Computed values

1. InBr (indium(I) bromide) in #63: PBEsol (remark: without LO-TO splitting) ω_max(Γ) 102 cm-1
2. AgAu4Sc5 in #123: PET-OMat-S (machine-learned potential) (remark: without LO-TO splitting) ω_max(Γ) 223 cm-1
3. HfO6Pb2Sr in #99: SevenNet-l3i5 (machine-learned potential) (remark: without LO-TO splitting) ω_max(Γ) 674 cm-1
4. CoMnP in #129: MACE-MPA-0 (machine-learned potential) (remark: without LO-TO splitting) ω_max(Γ) 391 cm-1
5. CCaFO3Rb in #187: SevenNet-0 (machine-learned potential) (remark: without LO-TO splitting) ω_max(Γ) 1410 cm-1
6. AuBa2CoN in #123: PET-OMat-S (machine-learned potential) (remark: without LO-TO splitting) ω_max(Γ) 719 cm-1
7. ordered Cs1.5Rb0.5Se in #115: SevenNet-l3i5 (machine-learned potential) (remark: without LO-TO splitting) ω_max(Γ) 98 cm-1
8. Ba3PtPd8 in R-3m: PET-OMAD-S (machine-learned potential) (remark: without LO-TO splitting) ω_max(Γ) 218 cm-1
9. Ag3Ti2 in #63: EAM (force field) (remark: without LO-TO splitting) ω_max(Γ) 242 cm-1
10. MgPb4Se4Te in I4mm: PET-OMat-S (machine-learned potential) (remark: without LO-TO splitting) ω_max(Γ) 257 cm-1
11. Ag6CaSb2 in #123: MACE-MPA-0 (machine-learned potential) (remark: without LO-TO splitting) ω_max(Γ) 140 cm-1
12. MoNi in #221: PBEsol (remark: without LO-TO splitting) ω_max(Γ) 62 cm-1
13. Ge4SSeTe2 in Fmm2: PET-MAD-S 1.6 (machine-learned potential) (remark: without LO-TO splitting) ω_max(Γ) 234 cm-1
14. Ni4Ta3 in #139: PBEsol (remark: without LO-TO splitting) ω_max(Γ) 247 cm-1
15. MgTiO3 (magnesium titanate) in #99: PBEsol (remark: without LO-TO splitting) ω_max(Γ) 808 cm-1 [measured: MgTiO3 (R-3): highest zone-centre phonon = 714 cm⁻¹ (powder, 293 K, Raman spectroscopy)]
16. CrPt9Ti2 in #123: MACE-MPA-0 (machine-learned potential) (remark: without LO-TO splitting) ω_max(Γ) 242 cm-1